Simulation summary

In experiments on Fe3 Sn1 (P63/mmc), a = 5.464, c = 4.353 Å (powder, X-ray diffraction). Fe3 Sn1 (P6$_{3}$/mmc) was studied in GGA-PBEsol, where its density equals 9.016 g/cm^3, its mean nearest-neighbor separation equals 2.499 Å, its unit-cell parameter a equals 5.351 Å, its c equals 4.252 Å and its average nearest-neighbor distance at the 12-coordinate Fe site equals 2.640 Å.